Computed values

Task: estimate the HSE03 result for C<sub>2</sub>GaSc<sub>4</sub>ZnZr<sub>2</sub> [I4/mmm].
Answer: v<sub>t</sub> (polycrystal) 4.517 km/s and elastic-constant Debye temperature T<sub>D</sub> 565.5 K

Q: What does HISS give for Ag<sub>2</sub>CdGeS<sub>2</sub>Te<sub>2</sub> [Fmm2]?
A: The calculated minimum direct band gap is 1.057 eV.

Task: estimate the r2SCAN result for CaMgRh2Ge2 [P-3m1].
Answer: mean atomic volume 18.2 A^3/atom

Task: estimate the MACE-MPA-0 (machine-learned potential) result for intermetallic Ru<sub>5</sub>Ni [P-6m2].
Answer: elastic stiffness constant C<sub>44</sub> 143.7 GPa, Voigt-Reuss-Hill Poisson ratio ν<sub>VRH</sub> 0.261, polycrystalline longitudinal elastic wave velocity v<sub>l</sub> 6.793 km/s, v<sub>t</sub> (polycrystal) 3.864 km/s and elastic-constant Debye temperature T<sub>D</sub> 537.4 K

Task: estimate the Stillinger-Weber (force field) result for ordered Zn<sub>0.5</sub>Hg<sub>0.5</sub>S [Pmn2<sub>1</sub>].
Answer: mean atomic volume 24.6 A^3/atom

Q: What does TM give for ReSTe [F-43m]?
A: The mean atomic volume is 21.0 A^3/atom.
Measurements on ReSTe (F-43m) find a volume of 21.19 Å³/atom (diffraction).

Task: estimate the HSEsol+SOC result for Pt3Mg [Cmmm].
Answer: density of states within about 0.2 eV of the Fermi energy 0.520 states/eV per atom and avg. Fermi velocity v<sub>F</sub> 5.940 10⁵ m/s

Task: estimate the MACE-MPA-0 (machine-learned potential) result for GaIn<sub>2</sub>NSb<sub>2</sub> [P3m1].
Answer: mean atomic volume 26.7 A^3/atom

Q: What does PBEsol give for AgAuTe<sub>2</sub> (silver gold telluride) [C2/m] (remark: without LO-TO splitting)?
A: The ω<sub>max</sub>(Γ) is 178 1/cm.

Task: estimate the r2SCAN result for FrLiMgSeTe [C222<sub>1</sub>].
Answer: electron effective mass 0.22 m_e

Task: estimate the HSE06+D3 result for F<sub>3</sub>H<sub>2</sub>P [Cmcm] (P = 0.5 GPa).
Answer: longest center-to-vertex distance in the H coordination polyhedron 1.380 Å and relative volume change -3.830 %

Task: estimate the HISS result for Cd2Mg3S2Te3 [R3m].
Answer: mean atomic volume 29.7 A^3/atom

Q: What does r2SCAN give for intermetallic Zr<sub>3</sub>IrGa<sub>5</sub> [P-62m]?
A: The density of states within about 0.2 eV of the Fermi energy is 0.360 states/eV per atom.

Task: estimate the r2SCAN result for ordered Ga<sub>0.125</sub>Al<sub>0.875</sub>P [P3m1].
Answer: ρ<sub>calc</sub> 2.560 g cm⁻³, mean nearest-neighbor separation 2.369 Å, lattice parameter a 3.864 Å, lattice constant c 25.41 Å and average P-site bond length (4 nearest neighbors) 2.371 Å

Q: What does HSEsol give for Al<sub>4</sub>TiO<sub>8</sub> (aluminum titanium oxide) [C2/m]?
A: The mean atomic volume is 10.0 A^3/atom.

Q: What does HSE06 give for Ag3Co3Se5S [Cm]?
A: The mean atomic volume is 19.6 A^3/atom.

Q: What does r2SCAN+D3(BJ) give for LiZn<sub>2</sub>ScO<sub>4</sub> (lithium zinc scandium oxide) [I-42m] (lattice parameters set to LiZn<sub>2</sub>AlO<sub>4</sub> values)?
A: The static dielectric constant is 7.1.

Task: estimate the LDA result for intermetallic TaCr<sub>2</sub> [Fd-3m] (ε_[111] = +1%, uniaxial).
Answer: density of states within about 0.2 eV of the Fermi energy 1.065 states/eV per atom

Task: estimate the r2SCAN result for VMo<sub>5</sub>Ge<sub>2</sub> (vanadium molybdenum germanide) [P-4m2] (lattice parameters set to TiMo<sub>5</sub>Ge<sub>2</sub> values).
Answer: basal-plane resistivity due to electron-phonon scattering at 300 K 23.53 micro-ohm cm, ρ<sub>c</sub> (phonon-limited, 300 K) 24.64 micro-ohm cm, electron-phonon mass enhancement parameter λ 0.558 and mean free path l<sub>e</sub> of conduction electrons at 300 K 4.774 nm

Task: estimate the PET-MAD-S 1.6 (machine-learned potential) result for Cd<sub>2</sub>HgS<sub>2</sub>Te [P3m1] (remark: without LO-TO splitting).
Answer: ω<sub>max</sub>(Γ) 285 1/cm

Q: What does HSE06 give for ordered PbSe<sub>0.5</sub>Te<sub>0.5</sub> [Pmm2] (ε_[010] = +2.4%, uniaxial)?
A: The lattice parameter a is 4.470 Å, the lattice constant b is 6.509 Å, the lattice constant c is 4.571 Å, the ρ<sub>calc</sub> is 7.753 g cm⁻³, the mean nearest-neighbor separation is 3.058 Å and the shortest Pb nearest-neighbour distance is 2.959 Å.

Q: What does HSE06 give for ZnInPTe [R3m]?
A: The highest phonon frequency at q = 0 for the cell used in the calculation is 337.9 1/cm.

Task: estimate the r2SCAN result for hexagonal WC [P-6m2] (-3% biaxial strain in the (11-20) plane).
Answer: mean atomic volume 10.0 A^3/atom
Experiment gives unstrained WC (P-6m2) a volume of 10.38 Å³/atom (diffraction).

Q: What does HISS give for LaIn<sub>2</sub>HgSi (lanthanum indium mercury silicide) [I4mm]?
A: The density of states within about 0.2 eV of the Fermi energy is 0.312 states/eV per atom.

Q: What does HSE06 give for Ag<sub>2</sub>SSe<sub>3</sub>SiZn [Cm] (-0.8% (100) biaxial strain)?
A: The lowest q = 0 optical phonon frequency ν<sub>opt</sub> (minus sign if imaginary) is 44.89 1/cm.

Task: estimate the PBEsol result for intermetallic Ta<sub>5</sub>Mo [P-3m1].
Answer: electrical resistivity at 300 K 16.7 micro-ohm cm

Q: What does PBEsol give for BaMg<sub>5</sub>P<sub>4</sub> (barium magnesium phosphide) [P-3m1] (ε_[1-100] = +0.75%, uniaxial) (remark: without LO-TO splitting)?
A: The ω<sub>max</sub>(Γ) is 343 1/cm.

Q: What does AM05 give for SSe<sub>2</sub>TeZn<sub>4</sub> [R3m]?
A: The mean atomic volume is 23.1 A^3/atom.

Q: What does PBEsol give for A15 iron (-1.2% (001) biaxial strain)?
A: The calculated E<sub>gap</sub> is 0.00 eV.
Experiment gives unstrained Fe (Im-3m) a band gap of 0 eV (a metal, no gap).

Task: estimate the PBEsol result for Sn<sub>7</sub>C (tin carbide) [Pm].
Answer: lowest q = 0 optical phonon frequency ν<sub>opt</sub> (minus sign if imaginary) 18.02 1/cm

Task: estimate the PET-OMAD-S (machine-learned potential) result for intermetallic LaScMo<sub>10</sub> [I4/mmm].
Answer: mean atomic volume 16.6 A^3/atom

Task: estimate the r2SCAN result for MgScS<sub>2</sub> (magnesium scandium sulfide) [R-3m].
Answer: mean atomic volume 17.7 A^3/atom